Calculations on AgAu$_{2}$VO$_{4}$ (C2/c, no. 15) with r²SCAN yield a maximum spin magnetic moment on a single atom of 0.000 Bohr magnetons.

With LAK, we obtain for Lu$_{2}$ScInN$_{4}$ (I-4m2, no. 119) a calculated smallest direct gap of 1.301 eV.

Calculations on orthorhombic PtSi (Pnma) (+1% uniaxial strain along [010]) with revPBE yield a D(E) averaged from about 0.2 eV below to about 0.2 eV above E$_{F}$ of 0.226 states/eV per atom.

With SevenNet-l3i5 (machine-learned potential), we obtain for WMoN2 (P-3m1) (remark: without LO-TO splitting) an ω$_{max}$(Γ) of 442 cm^-1.

With PET-OMat-S (machine-learned potential), we obtain for TaMnP (P4/nmm, no. 129) (remark: without LO-TO splitting) an ω$_{max}$(Γ) of 393 cm^-1.

With rSCAN, we obtain for zincblende indium antimonide (ε_[110] = +2%, uniaxial) a mean atomic volume of 35.3 Å³ per atom. In the lab, unstrained InSb (F-43m) shows a volume of 33.98 Å³/atom (diffraction).

Calculations on CsSnIBr$_{2}$ perovskite (P4/mmm, no. 123) (+2% strain along [110], no Poisson relaxation) with r²SCAN yield an average nearest-neighbor distance of 3.224 angstrom, a d$_{min}$(Sn–first shell) of 2.952 angstrom and a longest Sn–X distance (X = first-shell neighbor) of 3.129 angstrom.

With rVV10, we obtain for cubic gallium nitride a mean atomic volume of 12.0 Å³ per atom. In the lab, GaN (P63mc) shows a volume of 11.52 Å³/atom (diffraction).

Calculations on TiSiO$_{4}$ (titanium orthosilicate) (Cmmm, no. 65) (ε_[100] = +1.6%, uniaxial) with HSE06 yield a calculated smallest direct gap of 2.659 eV.

With MS2, we obtain for CrFe$_{2}$Co$_{2}$Ni$_{7}$ (P-4m2, no. 115) a D(E) averaged from about 0.4 eV below to about 0.4 eV above E$_{F}$ of 0.545 states/eV per atom, a DOS spin polarization near E$_{F}$ of -8.25 % and a maximum spin magnetic moment on a single atom of 3.020 Bohr magnetons.

With PET-OMAD-S (machine-learned potential), we obtain for CaInGe (P-62m, no. 189) a mean atomic volume of 23.9 Å³ per atom.

With PET-OMat-S (machine-learned potential), we obtain for BeZn$_{3}$S$_{4}$ (P3m1, no. 156) ((11-20) plane strained biaxially by +2%) a mean atomic volume of 19.3 Å³ per atom.

Calculations on cubic perovskite cesium calcium bromide (at 1.5 GPa) with HSE06 yield a calculated E$_{gap}$ of 5.66 eV.

With PBE, we obtain for SbAlP$_{2}$ (P-4m2, no. 115) (remark: without LO-TO splitting) an ω$_{max}$(Γ) of 377 cm^-1.

Calculations on W$_{2}$Se$_{3}$Te (P3m1, no. 156) (20% unlike-species pairs, P3m1 ordering) with PBE+D3(BJ) yield a crystallographic density D$_{x}$ of 9.706 g/cm³ and an average nearest-neighbor distance of 2.569 angstrom.

With PBEsol, we obtain for spinel cadmium indium sulfide a crystallographic density D$_{x}$ of 4.882 g/cm³, an average nearest-neighbor distance of 2.553 angstrom, an a of 10.86 angstrom and an average distance from the In site to its 6 nearest neighbors of 2.616 angstrom. Experiment gives it a density of 5 g/cm³ and a = 10.819 Å (spinel).

With LDA, we obtain for GaAlAsSb (Pmm2, no. 25) ((001) biaxial strain, ε$_{∥}$ = -3%, ε$_{⊥}$ = 0) (remark: without LO-TO splitting) an ω$_{max}$(Γ) of 378 cm^-1.

Calculations on tetragonal strontium magnesium tungstate (at 5 GPa) with PBE yield a softest optical mode frequency at q = 0 (negative if unstable) of 23.51 cm^-1, an average ε$_{∞}$ of 4.371, a polarization-averaged long-wavelength refractive index of 2.091 and a Δn (n$_{e}$ − n$_{o}$) of 0.015.

With PBE, we obtain for W4BS (I-4m2) a crystallographic density D$_{x}$ of 15.01 g/cm³, an average nearest-neighbor distance of 2.241 angstrom, an a of 4.585 angstrom, a lattice parameter c of 8.190 angstrom and an average distance from the B site to its 6 nearest neighbors of 2.265 angstrom.

With PBEsol, we obtain for Ag$_{3}$Cu$_{3}$Sn$_{2}$ (Pmm2, no. 25) ((001) plane strained biaxially by +1%) a mean atomic volume of 16.2 Å³ per atom.

Calculations on MgBi$_{2}$TiO$_{6}$ (R-3, no. 148) ((0001) plane strained biaxially by +0.5%) with SevenNet-0 (machine-learned potential) yield a mean atomic volume of 12.9 Å³ per atom.

Calculations on TaNbN$_{2}$ (Amm2, no. 38) with rSCAN yield a D(E) averaged from about 0.4 eV below to about 0.4 eV above E$_{F}$ of 0.071 states/eV per atom.

With revPBE+SOC, we obtain for In (indium) (Pm-3m, no. 221) a calculated E$_{gap}$ of 0.00 eV. Measurements on In (I4/mmm) find a band gap of 0 eV (a metal, no gap).

With PBE, we obtain for NaSb$_{3}$O$_{9}$ (P6/mmm, no. 191) ((0001) plane strained biaxially by -1%) a strain perpendicular to the (0001) plane of 0.138 %.